Computed values

According to GGA-PBEsol, trigonal AlInNSb(11-20) (P3m1) (5.8 Å thick layer) has a γ_surf of 0.43 J/m².
At the RS-DDH level, a neutral O interstitial in Y3Sc2In2N7 (Imm2) (28-atom cell) shows a computed maximum gap around the Fermi energy of 2.131 eV and a computed energy separation between the highest filled and lowest empty states of 2.131 eV.
According to GGA-PBEsol, the (110) surface of Cs2MnCl6 (Fm-3m) (7.2 Å film) has a γ_surf of 0.11 J/m².
According to r²SCAN, a neutral Al vacancy (site 2 of 2) in orthorhombic Al4Cu2NiRh (Amm2) (pure-element reservoirs, 32-atom supercell) has a formation energy of 2.00 eV.
At the GGA-PBEsol level, orthorhombic CuSr2 (Pnma) shows a mean density of states in a window of roughly ±0.4 eV centred on EF of 0.821 states/eV per atom, a shear modulus (VRH average) of 10.61 GPa, an isotropic Young's modulus in the Voigt–Reuss–Hill (VRH) scheme of 26.35 GPa, a νH of 0.241, a longitudinal sound velocity vl (polycrystalline) of 2.913 km/s and an isotropic aggregate VS of 1.701 km/s.
At the r²SCAN level, La substituting for Sc in Sc2TiSnN (P4/mmm) (1 in 12) shows an energy of substitution of 1.41 eV.
Measurements on undoped BeO (P63mc) find a band gap of 10.59 eV (ground-state structure, not zinc-blende). According to HSE, Be-site Sb in wurtzite BeO (P63mc) (1-in-24 replacement) has a computed maximum gap around the Fermi energy of 2.423 eV, a computed energy separation between the highest filled and lowest empty states of 0.680 eV, a net spin magnetisation per cell of 1 μ_B and a maximum spin magnetic moment on a single atom of 0.503 μ_B.
At the r²SCAN level, a neutral Al-on-Co antisite in tetragonal AlGaCo2Mn2Ti2 (P-4m2) (32 atoms/cell) (remark: doubtful) shows a mean density of states in a window of roughly ±0.4 eV centred on EF of 0.767 states/eV per atom, a spin polarization P close to the Fermi level of -33.19 %, a net spin magnetisation per cell of 30.3 μ_B and a maximum spin magnetic moment on a single atom of 3.520 μ_B.
According to HISS, tetragonal Zn4PdHf(101) (P4/mmm) (11.5 Å thick layer) (remark: doubtful: it includes the strain energy of another functional's geometry) has a γ_surf of 1.58 J/m².
At the AM05 level, Ta-site Nb (site 2 of 3) in tetragonal RhTa5 (P4/mmm) (1-in-20 replacement) shows a mean density of states in a window of roughly ±0.4 eV centred on EF of 0.841 states/eV per atom.
At the r²SCAN level, Ti-site Nb in tetragonal AlCo2Ti (P4/mmm) (1-in-8 replacement) shows a unit-cell edge length a of 4.115 Å, a c of 2.927 Å, an avg. dopant–NN distance (8 neighbors) of 2.535 Å and a volumetric strain based on volume per atom of 0.998 %.
According to vdW-DF2, Ir-site Ni in tetragonal AlCoIrTi (P4mm) (1-in-8 replacement) has a mean density of states in a window of roughly ±0.4 eV centred on EF of 0.746 states/eV per atom.
At the revTPSS level, As substituting for Ta in KTaO3 (Pm-3m) (25% As) shows a threshold energy for strong absorption (10 per micrometer) of 3.418 eV, an optical reflectivity at a wavelength of 589 nm of 17.93 %, a RI at 589 nm of 2.469, an extinction coefficient at 589 nm of 0.000, a RI at 193 nm of 1.141 and an extinction coefficient at 193 nm of 0.971.
According to r2SCAN+rVV10, Co-site Ti in hexagonal Co3Si (P63/mmc) (1-in-18 replacement) has an energy of substitution of -1.03 eV.
At the HISS level, orthorhombic Pt3RhV2(110) (Pmm2) (6.6 Å thick layer) shows a mean density of states in a window of roughly ±0.2 eV centred on EF of 0.546 states/eV per atom.
According to r²SCAN, a neutral Mg vacancy in cubic Pt6Mg2B (Fm-3m) (pure-element reservoirs, 36-atom supercell) has a formation energy of 3.61 eV.
According to r²SCAN, tetragonal MoCoCaSrO6 (I-4) has an optical reflectivity at a wavelength of 589 nm of 16.45 %, a RI at 589 nm of 2.193, an extinction coefficient at 589 nm of 0.552, a RI at 193 nm of 1.674 and an extinction coefficient at 193 nm of 0.858.
At the WC level, Bi substituting for Te (site 5 of 7) in MgCd5HgTe7 (P1) (1 in 14) (remark: doubtful: it includes the strain energy of another functional's geometry) shows an energy of substitution of 1.85 eV.
According to optB88-vdW, a neutral Ge vacancy (5-fold site) in tetragonal Ir2LaGe2 (P4/nmm) (pure-element reservoirs, 30-atom supercell) (remark: doubtful: it includes the strain energy of another functional's geometry) has a formation energy of 2.97 eV.
According to GGA-PBEsol, the (10-10) surface of Ti6PtGe2 (P-62m) (18.6 Å film) has a mean density of states in a window of roughly ±0.2 eV centred on EF of 1.143 states/eV per atom.
According to GGA-PBEsol, a neutral S vacancy (next to 1 Mo and 2 Sn) in a sheet of MoWSnS6 (27 atoms/cell) (remark: doubtful) has an E_vac − EF of 5.10 eV.
At the r²SCAN level, a neutral Li vacancy (site 6 of 6) in triclinic CuLi6B4O10 (P1) (pure-element reservoirs, 42-atom supercell) shows a formation energy of 3.00 eV.
At the HSE level, Sr2InGa3S8 (P222) shows a V/N of 24.4 A^3/atom.
At the WC level, Sc substituting for Y in Mg6YTi (P4/mmm) (1 in 4) shows a mean density of states in a window of roughly ±0.4 eV centred on EF of 0.825 states/eV per atom, a spin polarization P close to the Fermi level of 2.25 %, a net spin magnetisation per cell of 7.55 μ_B and a maximum spin magnetic moment on a single atom of 1.223 μ_B.
At the HSE level, a neutral Ni-on-B antisite in hexagonal AlNi3YB (P6/mmm) (36 atoms/cell) shows a mean density of states in a window of roughly ±0.4 eV centred on EF of 0.383 states/eV per atom.
Experimentally, AlN (Fm-3m) has a = 4.045 Å (powder). Experimentally, AlN (hexagonal, P63mc) has a density of 3.26 g/cm³ (theoretical). At the r²SCAN level, cubic AlN (Fm-3m) shows a unit-cell edge length a of 4.034 Å, a density of 4.149 g/cm3, an avg. NN distance rNN of 2.017 Å and an average distance from N to its 6 nearest neighbors of 2.017 Å.
At the r²SCAN level, hexagonal Ni6MnSb (P-6m2) (remark: not the ground state) shows a mean density of states in a window of roughly ±0.4 eV centred on EF of 0.748 states/eV per atom, a spin polarization P close to the Fermi level of -41.07 % and a maximum spin magnetic moment on a single atom of 3.876 μ_B.
According to GGA-PBEsol, As-site S (site 4 of 4) in triclinic Al2PAs (P1) (1-in-8 replacement) (remark: doubtful: it relaxed to a cell whose proportions differ from the given one's by over 8%) has an energy of substitution of 0.05 eV.
According to MACE-MPA-0 (machine-learned potential), Sc4Rh2CuZn (R-3m) has a shear modulus (VRH average) of 37.55 GPa, an isotropic Young's modulus in the Voigt–Reuss–Hill (VRH) scheme of 99.87 GPa, a single-crystal elastic constant C11 of 148.4 GPa, a single-crystal elastic constant C12 of 73.21 GPa, a single-crystal elastic constant C13 of 71.88 GPa and a single-crystal elastic constant C33 of 149.3 GPa.
At the HSE level, Pb substituting for In in Hf3InN (Cmcm) (1 in 6) shows a mean density of states in a window of roughly ±0.4 eV centred on EF of 0.365 states/eV per atom.
At the PET-OMAD-S (machine-learned potential) level, W substituting for As in Cu3AsS2Se2 (Fmm2) (1 in 4) shows an energy of substitution of -0.26 eV.
According to Stillinger-Weber (force field), triclinic Hg2CdZn3S6 (P1) has a K0 of 70 GPa.